Formula & Symmetry & System & Theory & Remark & Result & experiment \\
\hline
copper & Fm$\bar{3}$m & (001) in-plane biaxial strain of -2.4% & MACE-MPA-0 (machine-learned potential) & - & energy relative to the unstrained structure 5.386 meV/atom; ⟨σ$_{∥}$⟩ (tension positive) -3.280 GPa & - \\
delta-titanium hydride & Fm$\bar{3}$m & at p = 4 GPa & PBEsol & without LO-TO splitting & highest Γ-point phonon frequency 1344 1/cm & - \\
NbMo & Cmme & - & vdW-DF & - & compression modulus 202 GPa & - \\
9R lithium metal & R$\bar{3}$m & +3.38% [11$\bar{2}$0]/[0001] shear strain & revPBE & - & calculated band gap E$_{g}$ 0.00 eV & unstrained Li (R-3m): band gap = 0 eV (a metal, no gap) \\
K$_{4}$IF$_{3}$ & Pm$\bar{3}$m & - & PBE & - & calculated band gap E$_{g}$ 4.48 eV & - \\
L10 TiGa & - & - & PBE & - & density of electronic states g(E) within roughly 0.2 eV on either side of the Fermi level 0.731 states/eV per atom; average electron speed at the Fermi level 4.135 10⁵ m/s & - \\
GeSnSSe & R3m & - & PBEsol & - & formation energy -0.34 eV atom⁻¹ & - \\
ordered Ga$_{0.5}$Al$_{0.5}$N & R3m & at p = 4.5 GPa & PBEsol+SOC & - & calculated band gap E$_{g}$ 2.90 eV & - \\
calcium fluoride & Fm$\bar{3}$m & (111) in-plane biaxial strain of -1% & HSE06@PBE & - & calculated lowest direct bandgap 9.832 eV & unstrained CaF2 (Fm-3m): smallest direct gap = 12.1 eV (far-UV reflectance) \\
NaLi5S3 & Imm2 & - & PET-OMat-S (machine-learned potential) & - & volume 16.9 Å³ per atom & - \\
ordered Sc$_{0.5}$Al$_{0.5}$N & P4/nmm & - & RPBE & - & calculated lowest direct bandgap 0.361 eV & - \\
rutile tin dioxide & P4$_{2}$/mnm & - & HSE06@PBE & - & calculated band gap E$_{g}$ 2.72 eV & band gap = 3.5 eV (rutile) \\
GaAl$_{2}$P$_{3}$ & Imm2 & - & HSE06@PBE & - & calculated lowest direct bandgap 2.634 eV & - \\
ordered Mg$_{0.5}$Cd$_{0.5}$Se & P$\bar{4}$m2 & - & LAK & - & calculated band gap E$_{g}$ 2.27 eV & - \\
Ca3SnN & Pm-3m & - & PW91 & - & density of electronic states g(E) within roughly 0.2 eV on either side of the Fermi level 0.723 states/eV per atom & - \\
D022 niobium trialuminide & - & - & r²SCAN & doubtful & intrinsic resistivity at 300 K 21.8 micro-ohm cm & - \\
ScAuSi & F$\bar{4}$3m & - & PET-OMAD-S (machine-learned potential) & - & longitudinal acoustic velocity (polycrystalline average) 4.820 km s⁻¹; shear sound speed (polycrystalline) 2.380 km s⁻¹; elastic Debye temperature θ$_{D}$ 297.6 K & - \\
B3 aluminum antimonide & - & +3% uniaxial deformation along [110], cell otherwise fixed & MACE-MPA-0 (machine-learned potential) & - & energy relative to the unstrained structure 7.245 meV/atom; applied uniaxial stress (σ > 0 for tension) 2.503 GPa & - \\
RuCoSi & F$\bar{4}$3m & - & PBEsol & - & compression modulus 222 GPa & - \\
ordered In$_{0.25}$Ga$_{0.25}$Al$_{0.5}$P & I-42m, no. 121 & - & LDA & - & volume 21.0 Å³ per atom & - \\
MoSi2-type TaNi$_{2}$ & - & -1% uniaxial strain parallel to [110] & PBEsol & - & average lateral strain 0.240 % & - \\
B1 calcium sulfide & - & - & LDA (VWN) & - & calculated lowest direct bandgap 2.925 eV & smallest direct gap = 5.3 eV \\
wurtzite indium nitride & P6$_{3}$mc & (0001) in-plane biaxial strain of +1.2% & PBEsol & - & compression modulus 127 GPa & unstrained InN (wurtzite, P63mc): bulk modulus = 126 GPa \\
MgSc & R$\bar{3}$m & - & PET-OMAD-S (machine-learned potential) & - & elastic Debye temperature θ$_{D}$ 354.1 K & - \\
CsCl-type cesium bromide & Pm$\bar{3}$m & - & GW (G0W0 from PBE) & - & calculated band gap E$_{g}$ 6.67 eV & band gap = 7.3 eV (CsCl type, mostly low-temperature values) \\
Ti2RuAl & Fm-3m & - & PET-OMat-S (machine-learned potential) & - & compression modulus 145 GPa & - \\
MgZn2SeTe2 & I-4m2 & - & HSE06@PBE & - & calculated band gap E$_{g}$ 2.31 eV & - \\
cubic zinc sulphide & - & at p = 6 GPa & WC & - & volume 18.0 Å³ per atom & ZnS (F-43m) at ambient pressure: volume = 20.51 Å³/atom (diffraction) \\
ZrPd$_{2}$ & I4/mmm & - & PET-OMAD-S (machine-learned potential) & - & compression modulus 153 GPa & - \\
AgCuIn$_{2}$ & P$\bar{3}$m1 & - & PBE & - & formation energy 0.04 eV atom⁻¹ & - \\
Nb$_{4}$Al$_{2}$CN & P$\bar{3}$m1 & - & r²SCAN & - & C$_{33}$ 336.4 GPa; C$_{44}$ 148.8 GPa; Voigt-Reuss-Hill Poisson ratio ν$_{VRH}$ 0.250; longitudinal acoustic velocity (polycrystalline average) 7.340 km s⁻¹; shear sound speed (polycrystalline) 4.238 km s⁻¹; elastic Debye temperature θ$_{D}$ 578.0 K & - \\
fcc aluminum & - & (110) in-plane biaxial strain of -0.5% & PBE+D3(BJ) & - & density of electronic states g(E) within roughly 0.2 eV on either side of the Fermi level 0.396 states/eV per atom; average electron speed at the Fermi level 14.25 10⁵ m/s; direction-averaged Drude plasma frequency 12.38 eV; mean ρ$_{0}$ × λ over crystal directions 5.092 10⁻¹⁶ Ω m² & unstrained Al (Fm-3m): plasma energy = 15.2 eV (from fit of measured dielectric function to free-electron model, optical), product of resistivity and mean free path = 7.6 10⁻¹⁶ Ω m² (single crystal, by Fuchs' model, residual resistivity against thickness) \\